Computed values

tetragonal Al<sub>2</sub>PAs (space group P-4m2), +1.8% shear, axes [100] and [001]
functional: PBEsol
lowest optical phonon at the zone centre (negative if imaginary): 113.5 cm⁻¹

trigonal GaBPAs (space group P3m1)
functional: PET-MAD-S 1.6 (machine-learned potential)
lowest optical phonon at the zone centre (negative if imaginary): 117.5 cm⁻¹

SrZrNi4P4 (space group C2/m)
functional: SevenNet-l3i5 (machine-learned potential)
lowest optical phonon at the zone centre (negative if imaginary): 79.70 cm⁻¹

hexagonal hafnium mononitride (space group P6<sub>3</sub>/mmc), +1.6% axial strain in the [0001] direction
functional: r2SCAN
lowest optical phonon at the zone centre (negative if imaginary): 136.1 cm⁻¹

trigonal WMo<sub>2</sub> (space group P-3m1), -1.5% axial strain in the [0001] direction
functional: EAM (force field)
lowest optical phonon at the zone centre (negative if imaginary): 156.1 cm⁻¹

anatase TiO2 (space group I41/amd), +2% uniaxial strain along [110]
functional: Buckingham (force field)
lowest optical phonon at the zone centre (negative if imaginary): 213.7 cm⁻¹

rhombohedral Nb<sub>5</sub>C<sub>2</sub>N<sub>3</sub> (space group R-3m)
functional: PET-OMAD-S (machine-learned potential)
lowest optical phonon at the zone centre (negative if imaginary): 85.80 cm⁻¹

orthorhombic PtCo<sub>5</sub>Si<sub>3</sub> (space group Amm2)
functional: PET-OMat-S (machine-learned potential)
lowest optical phonon at the zone centre (negative if imaginary): 75.37 cm⁻¹

tetragonal YSc<sub>2</sub>BN<sub>4</sub> (space group I4/mmm)
functional: PET-OMAD-S (machine-learned potential)
lowest optical phonon at the zone centre (negative if imaginary): -502.6 cm⁻¹

cubic perovskite calcium titanium oxide
functional: PBEsol
lowest optical phonon at the zone centre (negative if imaginary): -134.4 cm⁻¹

cubic rubidium fluoride (space group Fm-3m), -1% axial strain in the [110] direction
functional: LDA
lowest optical phonon at the zone centre (negative if imaginary): 172.9 cm⁻¹
mean electronic relative permittivity: 2.232
long-wavelength refractive index (mean over directions): 1.494
experimental value: unstrained RbF (NaCl type, Fm-3m): electronic permittivity 1.9 (infrared reflectivity oscillator fit); unstrained RbF (cubic, Fm-3m): refractive index 1.396 (at 589 nm)

trigonal WMoN<sub>2</sub> (space group P-3m1)
functional: SevenNet-l3i5 (machine-learned potential)
lowest optical phonon at the zone centre (negative if imaginary): -101.7 cm⁻¹

CuAu-ordered Ga<sub>2</sub>SbAs (space group P-4m2), +2.25% equibiaxial strain in (100)
functional: PW91
lowest optical phonon at the zone centre (negative if imaginary): 61.74 cm⁻¹

hcp vanadium metal (space group P6<sub>3</sub>/mmc)
functional: LDA
lowest optical phonon at the zone centre (negative if imaginary): -126.1 cm⁻¹

tetragonal K<sub>2</sub>PdPbO<sub>4</sub> (space group I-4m2)
functional: PBE
lowest optical phonon at the zone centre (negative if imaginary): -172.0 cm⁻¹

RbYSn2O6 (space group I-42m)
functional: MACE-MPA-0 (machine-learned potential)
lowest optical phonon at the zone centre (negative if imaginary): -166.9 cm⁻¹

Tl2SiF6 (space group Fm-3m), -3% biaxial strain in the (111) plane, other dimensions held
functional: PBEsol
lowest optical phonon at the zone centre (negative if imaginary): 49.62 cm⁻¹
mean electronic relative permittivity: 2.772
long-wavelength refractive index (mean over directions): 1.665
birefringence (extraordinary less ordinary index): -0.001
experimental value: unstrained Tl2SiF6 (Fm-3m): refractive index 1.546 (powder, at 589 nm, grain immersion in white light)

tetragonal In<sub>2</sub>SbAs (space group P-4m2), +3% axial strain along [001] at fixed cross-section
functional: MACE-MPA-0 (machine-learned potential)
lowest optical phonon at the zone centre (negative if imaginary): 40.76 cm⁻¹

orthorhombic La<sub>2</sub>InPbSi<sub>2</sub> (space group Imm2)
functional: MACE-MPA-0 (machine-learned potential)
lowest optical phonon at the zone centre (negative if imaginary): -45.88 cm⁻¹

tantalum(IV) sulfide, two-dimensional structure, both in-plane lattice constants changed by +1.5%
functional: PBEsol
lowest optical phonon at the zone centre (negative if imaginary): 217.7 cm⁻¹

trigonal CsRbI<sub>2</sub> (space group P-3m1)
functional: r2SCAN
lowest optical phonon at the zone centre (negative if imaginary): 45.17 cm⁻¹

Cu2AlSb (space group Pmn21)
functional: MACE-MPA-0 (machine-learned potential)
lowest optical phonon at the zone centre (negative if imaginary): 52.38 cm⁻¹

Ga8PAs6Sb (space group Pmm2)
functional: PET-OMAD-S (machine-learned potential)
lowest optical phonon at the zone centre (negative if imaginary): 63.87 cm⁻¹

gamma-TiCu (space group P4/nmm), under 6 GPa pressure
functional: PBE
lowest optical phonon at the zone centre (negative if imaginary): 186.0 cm⁻¹